Calculated properties

formula & space group & case & theory & remark & result & expt. \\
\hline
Lu$_{3}$TaO$_{7}$ & Amm2 & - & HSE & - & computed band gap E$_{g}$ 4.85 eV & - \\
ScUS$_{3}$ & Cmcm & - & GGA-PBE & - & largest atomic magnetic moment 2.24 μ_B; magnetisation μ$_{0M}$ 0.00 T; abs(P(E$_{F}$)) 0.0 %; energy by which FM order is favored over the best competing order -29 meV per magnetic atom & - \\
Sc$_{3}$Co$_{4}$Al & I4/mmm & - & r²SCAN & - & volume 14.4 Å³ per atom & - \\
Li$_{3}$CuInSn$_{2}$ & R3m & - & r²SCAN & - & net magnetization 0.00 μB/atom & - \\
RbBi$_{2}$F$_{7}$ & Cm & - & r2SCAN+rVV10 & - & volume 17.4 Å³ per atom & - \\
CoBrCl & I2$_{1}$2$_{1}$2$_{1}$ & - & r2SCAN+U+rVV10 & - & maximum altermagnetic splitting ΔE$_{max}$ 0.34 eV; average altermagnetic (AM) splitting of opposite-spin bands 0.067 eV; E(lowest non-altermagnetic order) − E(lowest altermagnetic order) 5.4 meV per magnetic atom & - \\
SCl$_{3}$F$_{3}$ & I-4 & - & r2SCAN+D4 & - & calculated density 1.93 g/cm3; energy relative to the most stable decomposition products 81 meV/atom & - \\
Ca$_{2}$CdAsP & Cmc2$_{1}$ & - & HSE & - & computed band gap E$_{g}$ 1.80 eV & - \\
Li$_{3}$Ti$_{4}$O$_{9}$ & Amm2 & - & GGA-PBEsol & - & calculated density 3.66 g/cm3; DOS at the Fermi level 0.11 per eV per atom & - \\
LiGdPd2S4 & P42/mmc & - & r²SCAN & - & calculated density 5.51 g/cm3; energy relative to the most stable decomposition products 55 meV/atom; atomization energy per atom 4.42 eV per atom & - \\
BaMnO2 & I-42d & - & r2SCAN+rVV10 & - & enthalpy of formation -2.36 eV per atom & - \\
AlAcF$_{6}$ & R-3m & - & r2SCAN+rVV10 & - & net magnetization 0.00 μB/atom & - \\
AuCu3-type YSn$_{3}$ & - & - & r²SCAN & - & enthalpy of formation -0.40 eV per atom & formation enthalpy -209.2 kJ/mol, or -0.5421 eV/atom (calorimetry) \\
YMgScSe4 & Imma & gap: own, wavelength: 589, thickness: 500 & r2SCAN with independent particles and r2SCAN's gap, at long wavelengths & - & static refractive index in the independent-particle approximation 2.55; static birefringence Δn (IPA) 0.029 & - \\
NaCa2Fe3O9 & P-3c1 & - & r²SCAN & the magnetic order is undecided & largest atomic magnetic moment 2.97 μ_B; magnetisation μ$_{0M}$ 0.83 T; abs(P(E$_{F}$)) 62 % & - \\
CoMn$_{3}$Te$_{4}$ & P-42m & - & HSE & - & computed direct band gap 1.96 eV & - \\
MnTiBr$_{4}$ & P-3m1 & u: 4.3, double counting: following, kelvin: 600 & PBEsol+DMFT at 600 K with U = 4.3 eV & - & spectral weight on magnetic ions normalised to the total at the poorer edge of the DMFT energy gap, assigned 0 if there is no gap or a broad band sets it 92 % & - \\
RbMn$_{2}$Be$_{2}$As$_{3}$ & P4mm & - & r2SCAN+rVV10 & - & energy relative to the most stable decomposition products 39 meV/atom & - \\
Nb$_{2}$FeB$_{2}$H & P4/mbm & - & r²SCAN & - & enthalpy of formation -0.55 eV per atom & - \\
thorutite (ThTi$_{2}$O$_{6}$) & - & - & r²SCAN & - & calculated density 6.07 g/cm3; energy relative to the most stable decomposition products 0 meV/atom; atomization energy per atom 7.21 eV per atom & density 6.13 g/cm³ (synthetic, calcined hydroxides, X-ray diffraction) \\
palmierite-type Sr$_{3}$(PO$_{4}$)$_{2}$ & - & - & GGA-PBE & - & volume 13.2 Å³ per atom & volume 12.76 Å³/atom (diffraction) \\
Mn$_{2}$O$_{3}$ & Fdd2 & - & r2SCAN+U & - & net magnetization 1.60 μB/atom & - \\
Gd$_{6}$PdGa$_{3}$ & Cm & - & r²SCAN & - & calculated density 7.98 g/cm3; energy relative to the most stable decomposition products 38 meV/atom; atomization energy per atom 4.25 eV per atom; DOS at the Fermi level 0.63 per eV per atom & - \\
BeCo$_{2}$O$_{4}$ & Fd-3m & - & r²SCAN & - & calculated density 5.62 g/cm3; energy relative to the most stable decomposition products 18 meV/atom; atomization energy per atom 5.30 eV per atom & - \\